First-principles data

Within MACE-MPA-0 (machine-learned potential), LiCd2GaO4 (I-42m) (on the lattice of LiZn2GaO4) (remark: without LO-TO splitting) is found to have a highest Γ-point phonon frequency of 673 cm-1.

Within OFR2, L10 VIr (P4/mmm) (+0.5% biaxial strain in the (100) plane) is found to have an electronic density of states near the Fermi level (within about 0.2 eV) of 1.083 states/eV per atom, a Fermi velocity averaged over the Fermi surface of 4.436 10⁵ m/s, an energy difference ΔE with respect to the unstrained lattice of 1.126 meV atom⁻¹ and an average of the two in-plane principal stresses (tension taken as positive) of 2.892 GPa.

Within mBEEF, ZrGeO4 (Cmmm) (-2.25% biaxial strain in the (010) plane) is found to have an atomic volume of 11 Å^3/atom. As measured, unstrained ZrGeO4 (I41/a) has a volume of 10.41 Å³/atom (diffraction).

VAlO2 (R-3m) was studied in RPA@r²SCAN (remark: doubtful: the cells may be in different spin or electronic states, so their differences needn't come from the stated change), where its ΔH_f equals -2.1 eV/atom.

Mg3Sc2Ru (P4/mmm) was studied in r²SCAN-L, where its atomic volume equals 21 Å^3/atom.

CrMn2Ga (Fm-3m) (+2.4% biaxial strain in the (001) plane, other dimensions held) was studied in BLYP, where its total magnetic moment per atom equals 0.9 μB/atom.

Within HSE06, Cu2MnSnTeSe3 (Cm) is found to have a ΔH_f of -0.5 eV/atom.

ordered Hg0.25Zn0.75Se0.5Te0.5 (R3m) (-1% uniaxial strain along [1-100]) was studied in Stillinger-Weber (force field), where its energy difference ΔE with respect to the unstrained lattice equals 0.589 meV atom⁻¹ and its σ_uniaxial (tensile > 0) equals -0.714 GPa.

Within r²SCAN, ordered CsBeBr2.5Cl0.5 (Cm) is found to have an atomic volume of 33 Å^3/atom.

Nb6IrAl (Pm-3) was studied in r²SCAN, where its density ρ equals 9.384 g/cm^3, its mean NN distance equals 2.628 Å, its unit-cell edge length a equals 5.160 Å and its mean distance between the niobium site and the 14 closest atoms equals 2.999 Å.

AgBeAs (P63/mmc) was studied in r²SCAN, where its computed E_gap equals 0.4 eV.

Ca4Sn2SeO7 (Pm) was studied in HSE06, where its atomic volume equals 15 Å^3/atom.

Al3P2As (P-4m2) was studied in PBEsol, where its hole effective mass (harmonic mean over directions) equals 0.323 mₑ, its arithmetic mean of the Voigt and Reuss shear moduli equals 43.55 GPa, its Hill-averaged Young's modulus equals 111.0 GPa, its elastic constant C11 equals 148.8 GPa and its elastic constant C12 equals 34.94 GPa.

Within HSE06, Hf2VS3Se3 (P3m1) is found to have a total magnetic moment per atom of 0.1 μB/atom.

CrNi4 (I4/m) was studied in PBEsol+DMFT, where its max. long-lived d moment (PM state) equals 0.881 μ_B, its max. instantaneous d moment equals 2.310 μ_B and its effective mass enhancement equals 1.768.

Ti4N3O (Cmmm) (on the lattice of Zr4N3O) was studied in AM05, where its electronic density of states near the Fermi level (within about 0.2 eV) equals 0.489 states/eV per atom.

ordered BeCdSe0.5Te1.5 (Fmm2) was studied in PBEsol, where its bulk elastic modulus equals 53 GPa.

OsBi2 (Pnnm) was studied in BLYP, where its computed E_gap equals 0.0 eV.

Within r²SCAN, Li3NbSe2Te2 (Cmm2) (remark: without LO-TO splitting) is found to have a highest Γ-point phonon frequency of 395 cm-1.

AgCu2Sn (Amm2) was studied in r²SCAN, where its atomic volume equals 16 Å^3/atom.

Within PBEsol, BaTa2F6 (P-31m) (on the lattice of BaV2F6) is found to have a lowest q = 0 optical phonon frequency ν_opt (minus sign if imaginary) of -117.3 cm-1.

Ti3VCN3 (Pmm2) was studied in SevenNet-l3i5 (machine-learned potential), where its ΔH_f equals -1.4 eV/atom.

Within r²SCAN, FeIn (Pm-3m) is found to have an atomic volume of 16 Å^3/atom.

Within r²SCAN+SOC, TiPd7 (Fm-3m) (+1.5% biaxial strain in the (001) plane) is found to have a computed E_gap of 0.0 eV.

Within optB88-vdW, CuNiO2 (Pmmm) is found to have a total magnetic moment per atom of 0.0 μB/atom.

Within SCAN+rVV10, Zr4CdSiC2 (P-6m2) is found to have a computed E_gap of 0.0 eV.

InGa3AlAs2Sb3 (Cm) (at 3 GPa) was studied in PBEsol, where its lowest q = 0 optical phonon frequency ν_opt (minus sign if imaginary) equals 31.72 cm-1.

ordered Sn0.5Ge0.5 (Pmna) was studied in MS-B86bl, where its electronic density of states near the Fermi level (within about 0.2 eV) equals 0.088 states/eV per atom.

LaAlTa2O8 (P2/m) was studied in RS-DDH, where its computed E_gap equals 4.4 eV.

Within PBEsol, Mo2Ga (I4/mmm) is found to have a ΔH_f of -0.1 eV/atom.

Within PBEsol, Sc3GaN (Pm-3m) is found to have an atomic volume of 16 Å^3/atom.

La2YSc (Pmmm) was studied in HSE06, where its computed E_gap equals 0.0 eV.